{"compound": "Fe14CoGa", "space_group": "Cmmm, orthorhombic", "system": "wavelength: 633, thickness: 10", "method": "r2SCAN, from the optical spectrum", "plasma frequency of the conduction electrons [eV]": 4.96}
{"compound": "HfTaNi6", "space_group": "P-6m2", "system": "wavelength: 1240, thickness: 10", "method": "r2SCAN, from the optical spectrum", "plasma frequency of the conduction electrons [eV]": 3.11}
{"compound": "Ti4ZnBi2", "space_group": "I4/mcm, tetragonal", "system": "wavelength: 555, thickness: 200", "method": "PBEsol, from the optical spectrum", "plasma frequency of the conduction electrons [eV]": 2.05}
{"compound": "YNi2B2C", "space_group": "I4/mmm", "system": "wavelength: 633, thickness: 10", "method": "PBEsol, from the optical spectrum", "plasma frequency of the conduction electrons [eV]": 4.59, "lab value": "plasma energy = 4.25 eV (reflectance and EELS)"}
{"compound": "Fe5Pt", "space_group": "Cmmm, orthorhombic", "method": "r2SCAN, from the optical spectrum", "plasma frequency of the conduction electrons [eV]": 6.27}
{"compound": "β-molybdenum monoboride", "method": "r2SCAN, from the optical spectrum", "plasma frequency of the conduction electrons [eV]": 6.86}
{"compound": "NbCuGe", "space_group": "P4/nmm", "method": "r2SCAN, from the optical spectrum", "plasma frequency of the conduction electrons [eV]": 2.54}
{"compound": "Sc2Pt4GaGe", "space_group": "Amm2, orthorhombic", "method": "r2SCAN, from the optical spectrum", "plasma frequency of the conduction electrons [eV]": 3.50}
{"compound": "Mg5Pd2In4", "space_group": "P2_1/c, monoclinic", "method": "r2SCAN, from the optical spectrum", "plasma frequency of the conduction electrons [eV]": 4.76}
{"compound": "In5Te3", "space_group": "Cmcm", "method": "r2SCAN+rVV10, from the optical spectrum", "plasma frequency of the conduction electrons [eV]": 2.78}
{"compound": "Zr6Ge2O", "space_group": "P4/mnc, tetragonal", "method": "r2SCAN, from the optical spectrum", "plasma frequency of the conduction electrons [eV]": 2.38}
{"compound": "LaGeSb", "space_group": "Cmcm, orthorhombic", "method": "r2SCAN, from the optical spectrum", "plasma frequency of the conduction electrons [eV]": 4.55}
{"compound": "Hf3ZrN", "space_group": "Cm", "method": "r2SCAN+rVV10, from the optical spectrum", "plasma frequency of the conduction electrons [eV]": 1.44}
{"compound": "Ti2CN", "space_group": "R-3m, rhombohedral", "method": "r2SCAN, from the optical spectrum", "plasma frequency of the conduction electrons [eV]": 6.32}
{"compound": "Sc5SiSe5", "space_group": "Cm, monoclinic", "method": "r2SCAN, from the optical spectrum", "plasma frequency of the conduction electrons [eV]": 2.80}
{"compound": "SmZnSn", "space_group": "P6_3/mmc, hexagonal", "method": "r2SCAN, from the optical spectrum", "plasma frequency of the conduction electrons [eV]": 2.22}
{"compound": "Zr3N", "space_group": "R-3c, rhombohedral", "method": "r2SCAN, from the optical spectrum", "plasma frequency of the conduction electrons [eV]": 3.06}
{"compound": "MgZr2N3", "space_group": "Pnma, orthorhombic", "method": "r2SCAN, from the optical spectrum", "plasma frequency of the conduction electrons [eV]": 4.72}
{"compound": "Tb4PtGa12", "space_group": "Im-3m", "method": "r2SCAN, from the optical spectrum", "plasma frequency of the conduction electrons [eV]": 3.64}
{"compound": "NaBaNb2O6", "space_group": "P4/mmm, tetragonal", "system": "wavelength: 633, thickness: 10", "method": "r2SCAN, from the optical spectrum", "plasma frequency of the conduction electrons [eV]": 3.73}
{"compound": "NbVInC", "space_group": "P6_3mc, hexagonal", "system": "wavelength: 633, thickness: 10", "method": "PBEsol, from the optical spectrum", "plasma frequency of the conduction electrons [eV]": 3.75}
{"compound": "HfTiIr", "space_group": "Imma, orthorhombic", "method": "r2SCAN, from the optical spectrum", "plasma frequency of the conduction electrons [eV]": 3.59}
{"compound": "MgZrBi", "space_group": "P4/nmm, tetragonal", "method": "r2SCAN, from the optical spectrum", "plasma frequency of the conduction electrons [eV]": 4.32}
{"compound": "Ba4Nb25O40", "space_group": "P2/m", "method": "r2SCAN, from the optical spectrum", "plasma frequency of the conduction electrons [eV]": 1.89}